Calculated properties

Calculations on Cs2BiSbN2 [Cm] with GGA-PBEsol yield a density of states within about 0.4 eV of the Fermi level of 0.588 states/eV per atom, a highest zone-centre vibration of the computed cell of 1986 cm⁻¹ and an energy of mixing from CsBiN and CsSbN in the C2/m structure of -1.352 meV/atom. With WC, we obtain for hexagonal diamond elemental silicon [P6_3/mmc] ((10-10) biaxial strain, ε_∥ = +3%, ε_⊥ = 0) a calculated band gap of 0.15 eV. Measurements on unstrained Si (4-layer polytype, P63/mmc) find a band gap of 1.2 eV (optical transmission). With r²SCAN, we obtain for Fr6O2IBr [P-6m2] a mean electronic relative permittivity of 3.435 and a long-wavelength refractive index (mean over directions) of 1.853. With GGA-PBEsol, we obtain for β-BaHfP2O8 (remark: without LO-TO splitting) a highest zone-center phonon frequency of 1177 cm-1. Calculations on palmierite-type barium orthovanadate (-1% (0001) biaxial strain) with TM yield an energy relative to the unstrained cell of 1.380 meV/atom and a mean in-plane stress, positive in tension of -1.278 GPa. Calculations on SrMgCu2 [R3m] with HSEsol yield a calculated band gap of 0.00 eV. With GGA-PBEsol, we obtain for Sc4HfTaCo6 [I4/mmm] (remark: without LO-TO splitting) a highest zone-center phonon frequency of 288 cm-1. Calculations on Lu2ScInO [P4/mmm] (at the lattice parameters of Y2ScInO) with r²SCAN yield a calculated band gap of 0.00 eV. With r²SCAN, we obtain for HfTiN2S [I4mm] (-1% (001) biaxial strain) a volume of 18.1 Å³/atom. Calculations on YAu2Cd [Fm-3m] with r²SCAN yield a volume of 20.8 Å³/atom. Calculations on YCuTe2 [Cm] with PET-MAD-S 1.6 (machine-learned potential) yield a highest zone-centre vibration of the computed cell of 187.0 cm⁻¹. With r2SCAN+SOC, we obtain for WSi2C3 [P63mc] a density of states within about 0.4 eV of the Fermi level of 0.270 states/eV per atom. Calculations on BeZn3SeTe2S [Pmm2] with HSE06 yield a formation energy of -0.71 eV/atom. With LAK, we obtain for SrGa2Po4 [I422] (remark: doubtful: the gap is so narrow that the bands may be crossed or inverted) a calculated band gap of 0.06 eV. With r²SCAN, we obtain for CuIr3 [Cmmm] a phonon-limited resistivity at 300 K of 22.9 μΩ cm. With HSE06, we obtain for CdPt2In [Pmm2] a volume of 17.4 Å³/atom.